At the LAK level, In4Se3 in Pnnm shows a longitudinal sound velocity of 2.86 km s⁻¹, a transverse sound speed cT of 1.69 km s⁻¹ and a Debye temperature TD of 174 K. In the lab, In4Se3 (Pnnm) shows a longitudinal speed of sound of 3.15 km/s (polycrystal, ultrasonic measurement), a transverse speed of sound of 1.81 km/s (polycrystal, ultrasonic measurement) and a Debye temperature of 198 K (from elastic constants, ultrasonic pulse-echo).

At the r2SCAN+D3 level, marcasite-type FeSe2 in Pnnm shows a longitudinal sound velocity of 6.09 km s⁻¹, a transverse sound speed cT of 3.81 km s⁻¹ and a Debye temperature TD of 491 K. When it is measured, the Debye temperature is 366 K (calorimetric).